Simulation summary

With hybrid DFT (HSE06), we obtain for rhombohedral LuScB2O6 [R-3] (uniaxially strained by +0.5% along [0001]) a cell parameter a of 4.829 Å, a c of 15.89 Å, a volumetric mass density of 5.239 g/cm^3, a nearest-neighbor distance averaged over all atoms of 1.537 Å, a shortest Sc nearest-neighbour distance of 2.123 Å and a maximum distance from Sc to its first-shell neighbors of 2.123 Å. With r²SCAN+rVV10, we obtain for rhombohedral Sn2HfSiO6 [R3] (ε_biax = -2% in the (0001) plane) a cell parameter a of 4.964 Å, a c of 20.81 Å, a volumetric mass density of 6.058 g/cm^3, a nearest-neighbor distance averaged over all atoms of 1.883 Å, a shortest Sn nearest-neighbour distance of 2.121 Å and a maximum distance from Sn to its first-shell neighbors of 2.125 Å. Calculations on monoclinic Be2Si2Bi3Sb [C2] with DFT (PBEsol) yield a cell parameter a of 13.27 Å, a b-axis lattice constant of 5.933 Å, a c of 5.909 Å, a volumetric mass density of 6.554 g/cm^3, a nearest-neighbor distance averaged over all atoms of 2.497 Å and a lattice angle β of the conventional cell of 116.3 degrees. With DFT (PBEsol), we obtain for La2NiCu [Amm2] a cell parameter a of 4.400 Å, a b-axis lattice constant of 3.838 Å, a c of 10.82 Å, a volumetric mass density of 7.269 g/cm^3 and a nearest-neighbor distance averaged over all atoms of 2.752 Å. Calculations on monoclinic Si3C2 [Cm] (ε_biax = +0.8% in the (001) plane) with DFT (r2SCAN) yield a cell parameter a of 18.11 Å, a b-axis lattice constant of 2.963 Å, a c of 4.642 Å, a volumetric mass density of 2.988 g/cm^3, a nearest-neighbor distance averaged over all atoms of 1.860 Å and a shortest Si nearest-neighbour distance of 1.843 Å. Calculations on monoclinic TlCl2Br [Cm] (under 1.5 GPa pressure) with HSE06+D3 yield a cell parameter a of 6.600 Å, a b-axis lattice constant of 11.38 Å, a c of 6.323 Å, a volumetric mass density of 5.281 g/cm^3, a nearest-neighbor distance averaged over all atoms of 2.613 Å and a shortest Tl nearest-neighbour distance of 2.576 Å. Calculations on monoclinic SnPbGe4S2Te4 [Cm] (ε_biax = +1.5% in the (001) plane) with hybrid DFT (HSE06) yield a cell parameter a of 23.31 Å, a b-axis lattice constant of 4.228 Å, a c of 7.155 Å, a volumetric mass density of 5.931 g/cm^3, a nearest-neighbor distance averaged over all atoms of 2.772 Å and a shortest Sn nearest-neighbour distance of 2.634 Å. Experimentally, Cr2Al (I4/mmm) has a = 3.004, c = 8.646 Å (298 K) and a density of 5.633 g/cm³ (X-ray). Calculations on C11b Cr2Al [I4/mmm] with DFT (PBEsol) yield a cell parameter a of 2.922 Å, a c of 8.575 Å, a volumetric mass density of 5.939 g/cm^3 and a nearest-neighbor distance averaged over all atoms of 2.434 Å. When unstrained TeO3 (R-3c) is measured, a = 4.896, c = 13.022 Å (diffraction) and the density is 5.07 g/cm³. Calculations on β-tellurium trioxide (uniaxially strained by +1.6% along [0001]) with DFT (r2SCAN) yield a cell parameter a of 4.902 Å, a c of 13.27 Å, a volumetric mass density of 6.336 g/cm^3, a nearest-neighbor distance averaged over all atoms of 1.917 Å, a shortest Te nearest-neighbour distance of 1.917 Å and a maximum distance from Te to its first-shell neighbors of 1.917 Å. Experiment gives Rb2PdHg2Cl8 (C2/m) a = 11.462 Å (on the paper's own axes). Calculations on Rb2PdHg2Cl8 [C2/m] with DFT (r2SCAN) yield a cell parameter a of 11.55 Å, a b-axis lattice constant of 6.845 Å, a c of 9.896 Å, a volumetric mass density of 4.329 g/cm^3, a nearest-neighbor distance averaged over all atoms of 2.489 Å and a lattice angle β of the conventional cell of 109.4 degrees. Experiment gives PbCl2 (Pnma) a = 7.608, b = 4.525, c = 9.03 Å (on the paper's own axes) and a density of 5.85 g/cm³ (293 K). With DFT (r2SCAN), we obtain for cotunnite (lead chloride) a cell parameter a of 7.659 Å, a b-axis lattice constant of 4.549 Å, a c of 9.163 Å, a volumetric mass density of 5.785 g/cm^3, a nearest-neighbor distance averaged over all atoms of 2.857 Å and a shortest Pb nearest-neighbour distance of 2.835 Å. Experimentally, unstrained SrCu2O2 (I41/amd) has a = 5.469, c = 9.826 Å (powder) and a density of 5.51 g/cm³ (single crystal, direct density measurement). Calculations on SrCu2O2 [I41/amd] (-2% uniaxial strain along [001]) with DFT (r2SCAN) yield a cell parameter a of 5.518 Å, a c of 9.599 Å, a volumetric mass density of 5.608 g/cm^3, a nearest-neighbor distance averaged over all atoms of 1.940 Å, a shortest Sr nearest-neighbour distance of 2.406 Å and a maximum distance from Sr to its first-shell neighbors of 2.759 Å.